Computed values

## MgZnO2 in C2/m, no. 12
HSEsol results
calculated band gap: 4.4 eV
experimental value: MgZnO2 (alloy, P63mc): band gap = 4.5 eV (film)

## wurtzite ZnS in P63mc
HSE06@PBE results
calculated band gap: 3.5 eV
experimental value: band gap = 3.91 eV (2H, 2 K, gap at Gamma)

## KHF2 in I4/mcm, no. 140, +2.4% biaxial strain in the (110) plane, other dimensions held
HSE06@PBE results
calculated band gap: 9.5 eV

## Pb2GeSiO8 in I-4, no. 82
PBEsol results
calculated band gap: 0.0 eV

## SnGe3S4 in Cm, no. 8
GW (G0W0@PBE) results
remark: doubtful: the gap is so narrow that the bands may be crossed or inverted
calculated band gap: 0.1 eV
experimental value: Ge0.75Sn0.25S (Pnma): band gap = 1.4 eV (nanostructure, diffuse reflectance)

## SnCSi2O8 in P3m1, no. 156
HSE06@PBE results
calculated band gap: 4.7 eV

## AgBiSeTe in R3m, no. 160
HSE06@PBE results
calculated band gap: 1.2 eV

## SnF4 in I4/mmm
r2SCAN+D3(BJ) results
calculated band gap: 4.4 eV